Simulation summary

According to MACE-MPA-0 (machine-learned potential), CrIr2Rh [I-4m2, tetragonal] has a compression modulus of 304 GPa.
According to r2SCAN+D3(BJ), HgNO3I [Pnma, orthorhombic] has a conduction-band effective mass of 0.96 m_e.
At the r2SCAN level, Hf3Ru4Al [Pmmm, orthorhombic] shows a Debye temperature from elastic constants of 380.7 K.
At the r2SCAN level, the (100) surface of Ni3Cu2Ga [Cmmm] (7.3 Å film) shows a γ_surf of 2.05 J/m².
According to PBEsol, Ga substituting for Fe in FeSi [Pm-3m] (1 in 16) has a substitutional energy of 4.13 eV.
At the r2SCAN+SOC level, a neutral Rh vacancy defect (Vac_Rh) in ScHfRhZn [F-43m, cubic] (32 atoms/cell) shows an electronic DOS in a window of about ±0.4 eV centered on the Fermi energy of 0.658 states/eV per atom.
According to MACE-MPA-0 (machine-learned potential), Sc2O(001) surface [I41/amd, tetragonal] (thickness t = 12.0 Å) has a γ_surf of 1.14 J/m².
At the PBEsol level, FeCo6Ga3(010) surface [P21/m, monoclinic] (thickness t = 6.0 Å) shows an electronic DOS in a window of about ±0.2 eV centered on the Fermi energy of 0.980 states/eV per atom, an electron spin polarization in an energy window around E_F of -50.48 % and a maximum spin magnetic moment on a single atom of 2.854 μ_B.
According to r2SCAN, Bi2OS2 [Cmc21, orthorhombic] has a median of the optical transition energies of 4.100 eV.
According to PET-OMat-S (machine-learned potential), CrRh2Pt3 [Cm] has a Debye temperature from elastic constants of 314.4 K.
At the HSE06 level, Hf at the Nb position (Hf_Nb) (next to 3 C and 3 N) in Nb2MoCN2 [P3m1, trigonal] (substituted fraction x = 1/8) shows a substitutional energy of 0.39 eV.
At the HISS level, the (101) surface of MoSi2-type Au2Al [I4/mmm] (15.6 Å film) (remark: doubtful: it includes the strain energy of another functional's geometry) shows a γ_surf of 1.29 J/m².
According to r2SCAN, Pd8Au2Te(110) surface [C2/m, monoclinic] (thickness t = 11.6 Å) has a work function Φ of 4.85 eV.
At the LDA level, HfZr9Ga6O2 [P1, triclinic] (dopants far apart) shows an electronic DOS in a window of about ±0.4 eV centered on the Fermi energy of 0.625 states/eV per atom.
According to PBEsol, the (110) surface of NdN [Fm-3m] (5.3 Å film) has an electronic DOS in a window of about ±0.2 eV centered on the Fermi energy of 2.397 states/eV per atom, an electron spin polarization in an energy window around E_F of 99.92 % and a maximum spin magnetic moment on a single atom of 3.116 μ_B.
According to HSE06, Ti5CrRh4(110) surface [P4/mmm, tetragonal] (thickness t = 4.2 Å) has a computed band gap E_g of 0.00 eV.
According to HSE06, PuH3 [P63/mmc, hexagonal] (remark: not the ground state) has an electronic DOS in a window of about ±0.4 eV centered on the Fermi energy of 0.030 states/eV per atom, an electron spin polarization in an energy window around E_F of 99.69 % and a maximum spin magnetic moment on a single atom of 4.059 μ_B.
According to HSE06, NbVMn2 [P4/mmm, tetragonal] has an electronic DOS in a window of about ±0.2 eV centered on the Fermi energy of 0.235 states/eV per atom.
According to HSE06, MgNbRuAl [F-43m, cubic] (remark: doubtful: it includes the strain energy of another functional's geometry) has an E_f of -0.44 eV per atom.
At the r2SCAN level, neutral interstitial Te (Te_i) in CaLa4Te5 [I4/m, tetragonal] (30 atoms/cell) shows an electronic DOS in a window of about ±0.4 eV centered on the Fermi energy of 0.523 states/eV per atom.
According to WC, MoWNi4Si6 [Pm, monoclinic] (remark: doubtful: it includes the strain energy of another functional's geometry) has an E_f of -0.49 eV per atom.
At the r2SCAN level, neutral interstitial B (B_i) in ordered Zr0.875Ti0.125N [P4/mmm, tetragonal] (32-atom supercell, referenced to the pure elements) shows a defect formation energy of 3.20 eV.
At the r2SCAN+D4 level, a neutral O vacancy defect (Vac_O) (site 4 of 4) in Lu2Si2O7 [P41212, tetragonal] (44-atom supercell, referenced to the pure elements) (remark: doubtful: it includes the strain energy of another functional's geometry) shows a defect formation energy of 6.26 eV.
According to vdW-DF-cx, Pb6STe5(10-10) surface [P-3m1, trigonal] (thickness t = 11.7 Å) has a CBM depth below vacuum of 4.27 eV.
According to HISS, Na2ZnPH(100) surface [P21/m, monoclinic] (thickness t = 6.0 Å) has a computed band gap E_g of 1.61 eV.
At the evGW0@r2SCAN level, SrSb2O6 [C2/m, monoclinic] shows a computed band gap E_g of 4.56 eV. In the lab, SrSb2O6 (P-31m) shows a band gap of 5.0 eV (powder, optical).
According to PBEsol, AlIn3Ga6P10 [P1, triclinic] has an E_f of -0.35 eV per atom.
According to rVV10, Zr3TiS4Se4 [Cm, monoclinic] has a volume of 24.0 Å3/atom.
At the PBEsol level, Ba2In2Bi2P(010) surface [C2/m, monoclinic] (thickness t = 6.5 Å) shows a γ_surf of 0.64 J/m².
According to r2SCAN, Pt3Au2Cu4(100) surface [C2/m, monoclinic] (thickness t = 16.0 Å) has an electronic DOS in a window of about ±0.2 eV centered on the Fermi energy of 0.455 states/eV per atom.
According to AM05, a neutral K vacancy defect (Vac_K) (14-fold site) in K2Li2SSe [P4mm, tetragonal] (24 atoms/cell) (remark: doubtful) has a total magnetic moment per cell of 0.369 μ_B and a maximum spin magnetic moment on a single atom of 0.069 μ_B.
At the HSE03 level, the (010) surface of FePd2Ni6 [C2/m] (7.1 Å film) shows an electronic DOS in a window of about ±0.2 eV centered on the Fermi energy of 0.289 states/eV per atom, an electron spin polarization in an energy window around E_F of -24.28 % and a maximum spin magnetic moment on a single atom of 3.593 μ_B.